First-principles data

Cs4PbSbF3 [P3m1, #156] | HSE06 with spin-orbit coupling | overall share of the conduction edge's spins on one axis in HSE06: 50 % | excess of the least direct gap over the band gap with spin-orbit coupling in HSE06: 0.00 eV | valley splitting of the valence edge in HSE06: 0.000 meV
Rb2ScReO6 [Fm-3m, #225] | DFT (r2SCAN) | magnetic moment: 0.00 μB/atom
Sn3SiO8 [Cmmm, #65] | hybrid DFT (HSE06) | calculated least direct gap: 3.32 eV | density: 6.54 g/cm³ | energy above competing phases: 124 meV/atom
RbN4Br [P4/mmm, #123] | hybrid DFT (HSE06) | calculated least direct gap: 3.92 eV
SnO [Cmcm, #63] | r2SCAN+rVV10 | magnetic moment: 0.00 μB/atom
Hf3Zr3NiTe2 [Amm2, #38] | DFT (r2SCAN) | density: 9.95 g/cm³ | energy above competing phases: 36 meV/atom | cohesive energy: 5.64 eV/atom | states at Fermi level: 0.45 per eV per atom
LaAs [Pm-3m] | r2SCAN+rVV10 | formation energy: -1.45 eV/atom [experiment: LaAs (NaCl structure, Fm-3m): formation enthalpy = -73 kcal/mol, or -1.58 eV/atom]
cubic YSn3 | DFT (PBE) | formation energy: -0.43 eV/atom [experiment: formation enthalpy = -209.2 kJ/mol (calorimetry)]
KCuH3 [I4/mmm, #139] | an independent-particle absorption spectrum (r2SCAN, shifted to HSE06's gap) | electronic permittivity by independent particles: 9.85 | long-wave birefringence by independent particles: 1.531 | long-wave refractive index by independent particles: 3.14 | spread of the onset of absorption between polarisations: 0.61 eV | calculated height of the onset of absorption above the band gap: 0.09 eV
NiTe [R-3m] | r2SCAN+rVV10 | volume: 19.7 Å³/atom [experiment: NiTe (P63/mmc): volume = 18.45 Å³/atom (diffraction)]
trigonal Tl2MoO4 | r2SCAN+rVV10 | magnetic moment: 0.00 μB/atom
huntite-type HoGa3(BO3)4 | DFT (r2SCAN) | density: 5.30 g/cm³ | energy above competing phases: 9 meV/atom
I-Cu2WS4 [I-42m, #121] | DFT (r2SCAN) | formation energy: -0.47 eV/atom
Li2MgTeBr2 [Cmc21, #36] | r2SCAN+rVV10, at 0 K, by one route | spontaneous polarisation: 33.1 μC/cm²
Ca2Ag2Be15 [R-3m, #166] | DFT (r2SCAN) | density: 3.28 g/cm³ | cohesive energy: 3.42 eV/atom | states at Fermi level: 0.272 per eV per atom
CsVWO6 [P1, #1] | r2SCAN, of the electrons alone, at long wavelengths | refractive index: 2.227 | birefringence: 0.109
CaB2S4 [R3c, #161] | DFT (r2SCAN) | magnetic moment: 0.00 μB/atom
RbPb2IO6 [R3] | hybrid DFT (HSE06) | calculated least direct gap: 3.44 eV
Cs2Ti2O5 [P-43m, #215] | r2SCAN+rVV10 | volume: 22.6 Å³/atom
Zn3SeS2 [Imm2, #44] | r2SCAN, averaged at 300 K | mean hole mass: 0.62 mₑ
HfGeTe [P4/nmm, #129] | PBEsol, at 300 K with vibrations | volume at 300 K with vibrations by PBEsol: 20.91 Å³ per atom [experiment: volume = 21.22 Å³/atom (diffraction)]
Ca3Ga2TiO8 [Pc, #7] | DFT (r2SCAN) | density: 4.37 g/cm³ | energy above competing phases: 14 meV/atom | cohesive energy: 5.73 eV/atom
KSr2Cu2Cl2 [P-6m2, #187] | DFT (r2SCAN) | density: 3.59 g/cm³ | energy above competing phases: 22 meV/atom | cohesive energy: 3.39 eV/atom | states at Fermi level: 0.32 per eV per atom
Mg3(BO3)2 [R-3c] | r2SCAN+rVV10 | formation energy: -2.76 eV/atom
Na2LiAlF6 [I4122, #98] | r2SCAN+rVV10 | formation energy: -3.44 eV/atom
AlBO3 [R-3c] | hybrid DFT (HSE06) | calculated band gap: 7.17 eV
MoTe [P63/m, #176] | r2SCAN+rVV10 | formation energy: -0.24 eV/atom
KLiSiAs2 [I-4m2, #119] | DFT (r2SCAN) | volume: 22.1 Å³/atom
PdH [P63/mmc] | DFT (r2SCAN) | density: 10.37 g/cm³ | cohesive energy: 3.26 eV/atom | states at Fermi level: 0.248 per eV per atom [experiment: PdH (Fm-3m): cohesive energy = 3.29 eV per atom]
KNa2MgP [P4/nmm] | r2SCAN+rVV10 | least plasma energy over polarisations: 0.41 eV | share of sunlight that a flat surface absorbs: 49 % | plasmonic quality −ε1/ε2 at 633 nm: 1.70 | reflectance at 633 nm: 37 % | transmittance of daylight through a film 10 nm thick: 81 % | contrast of the reflectance between polarisations at 633 nm: 70 points
Li2NH [Pmmn, #59] | r2SCAN+D3 | magnetic moment: 0.00 μB/atom
Ba3SbI3 [Pm-3m, #221] | hybrid DFT (HSE06) | calculated band gap: 1.39 eV